Crystal  Symmetry  System  experiment  Theory  Remark  Result
Fe-Rh-Al compound FeRh₂Al₈  -  (001)-cut slab, film thickness ~11 Å, plane indexed on the ordered lattice, In replacing the outermost Al atoms  -  HISS  doubtful  spin polarization near the Fermi level 11.83 %; highest spin magnetic moment among all atomic sites 2.238 Bohr magnetons
Sr₃NBi  P6₃/mmc, No. 194  -  Sr3NBi (Pm-3m): band gap 0.89 eV (powder, diffuse reflectance)  DFT-PBEsol  -  calculated maximum gap around the Fermi energy 0.282 eV; calculated electronic gap between occupied and empty levels 0.282 eV